Calculated properties

- InGa2PAs2 (space group P3m1): PBEsol+D3(BJ) (remark: doubtful: it includes the strain energy of another functional's geometry) ΔHf -0.2 eV atom⁻¹
- magnesium lanthanum indium silicide Mg2LaInSi (space group I4mm): DFT (r2SCAN) ρλ along the c-axis 12.55 10⁻¹⁶ Ω m²
- Pb2HfSnO6 (space group Imm2), on the lattice of Pb2HfTiO6: DFT (r2SCAN) (remark: without LO-TO splitting) maximum zone-center phonon frequency (no LO-TO splitting) 889 1/cm
- lutetium yttrium oxide Lu3YO (space group Pm-3m), P = 0.5 GPa: DFT-PBEsol lattice parameter along the a axis 4.752 Å, D_calc 9.744 g/cm^3, mean NN distance 2.573 Å, average distance from the Lu site to its 2 nearest neighbors 2.376 Å
- ordered Ga0.75Al0.25P (space group R3m), -1.6% uniaxial strain parallel to [0001]: DFT-PBEsol mean atomic volume 20 Å3/atom
- cesium tin chloride CsSnCl3 (space group Pnma): DFT-PBEsol effective mass of electrons 0.84 mₑ
- Al2 Ba1 Mo1 O9 Sr2 (space group P-3m1): DFT (r2SCAN) (remark: doubtful) hole effective mass (harmonic mean over directions) 1.233 mₑ
- beta-PbO2 (space group P42/mnm): HISS calculated Eg^dir 1.617 eV
- yttrium vanadium oxide YVO4 (space group I41/amd), P = 3 GPa: PET-OMAD-S+D3(BJ) (machine-learned potential) mean atomic volume 13 Å3/atom; vs experiment: YVO4 (I41/amd) at ambient pressure: volume 13.28 Å³/atom (diffraction)
- intermetallic Zr3In (space group P63/mmc): DFT-PBEsol (remark: without LO-TO splitting) maximum zone-center phonon frequency (no LO-TO splitting) 202 1/cm
- hafnium vanadium nitride HfV2N (space group P4/nmm): DFT (r2SCAN) D_calc 9.590 g/cm^3, mean NN distance 2.214 Å, lattice parameter along the a axis 3.173 Å, cell length c 10.13 Å, avg. 1NN shell distance (V site) 2.563 Å
- intermetallic MnNiCu2 (space group I4/mmm), in the unit cell of MnPtCu2: hybrid DFT (HSE06) DOS within ~0.2 eV of EF 0.257 states/eV per atom, spin polarization around the Fermi energy -6.42 %, maximum site-projected spin moment 4.299 Bohr magnetons
- MgScZr2N (space group P4/mmm): DFT (r2SCAN) ρλ along the c-axis 15.84 10⁻¹⁶ Ω m²
- As3 Ga4 N1 (space group Pmm2): HSE03 DOS within ~0.2 eV of EF 0.015 states/eV per atom
- As4 Cd1 Ge2 Mg1 (space group I-4), +1% uniaxial strain parallel to [100]: hybrid DFT (HSE06) cell length c 11.16 Å, D_calc 4.815 g/cm^3, mean NN distance 2.492 Å, minimum distance from Mg to its nearest neighbors 2.619 Å, longest center-to-vertex distance in the Mg coordination polyhedron 2.620 Å, mean transverse strain ε_trans -0.348 %
- barium bismuth oxide BaBi2O4 (space group C2/m): rVV10 (remark: without LO-TO splitting) maximum zone-center phonon frequency (no LO-TO splitting) 614 1/cm
- S1 Se1 W1 (space group R3m), +0.5% (0001) biaxial strain: r2SCAN+D3(BJ) strain along the (0001) plane normal -0.252 %
- CrWF6 (space group R-3): hybrid DFT (HSE06) calculated bandgap energy 1.7 eV
- copper zirconium sulfide Cu4ZrS4 (space group I-42m), +1.6% (110) biaxial strain: DFT-PBEsol lowest zone-center optical phonon frequency (negative if imaginary) 61.21 1/cm, average electronic part of the relative permittivity 9.108, static refractive index n(0) averaged over directions 3.018
- NaBiW2O8 (space group I-4): DFT-PBEsol (remark: without LO-TO splitting) maximum zone-center phonon frequency (no LO-TO splitting) 898 1/cm; vs experiment: NaBiW2O8 (alloy, I41/a): highest zone-centre phonon 910 cm⁻¹ (Raman)
- Ag1 Al4 Cu1 Si2 Sr2 (space group C2): r2SCAN+D3(BJ)-ATM calculated bandgap energy 0.0 eV
- Ca3NbO4 (space group P2/c), on the lattice of Ca3VO4: SevenNet-l3i5 (machine-learned potential) lowest zone-center optical phonon frequency (negative if imaginary) -179.0 1/cm
- Pd2CuZn (space group P-1): hybrid DFT (HSE06) DOS within ~0.4 eV of EF 0.303 states/eV per atom
- Ti2Cu5Pd (space group I4/mmm): hybrid DFT (HSE06) calculated bandgap energy 0.0 eV
- intermetallic LuIr4Au (space group F-43m), in the unit cell of LuNi4Au: WC DOS within ~0.2 eV of EF 0.859 states/eV per atom
- indium aluminum gallium antimonide In2AlGa3Sb6 (space group P1): MACE-MPA-0 (machine-learned potential) lowest zone-center optical phonon frequency (negative if imaginary) 42.11 1/cm
- wurtzite BeO (space group P63mc): TM mean atomic volume 7 Å3/atom; vs experiment: volume 6.90 Å³/atom (diffraction)
- Al1 Nb6 Sb1 (space group Pm-3): DFT (r2SCAN) ΔHf -0.3 eV atom⁻¹
- BaTiAs2O8 (space group P-3m1): HSE06+BSE binding energy of the first direct exciton 1.137 eV, n_BSE(589 nm) 1.990
- Cd2HgS2Te (space group I-4m2): hybrid DFT (HSE06) lowest zone-center optical phonon frequency (negative if imaginary) 37.31 1/cm
- ordered Ga0.5Al0.5P (space group P21/m): DFT (r2SCAN) polycrystalline shear wave velocity 4.088 km/s, θD from elastic constants 491.2 K
- titanium tin oxide TiSn3O8 (space group Immm): DFT-PBEsol mean atomic volume 12 Å3/atom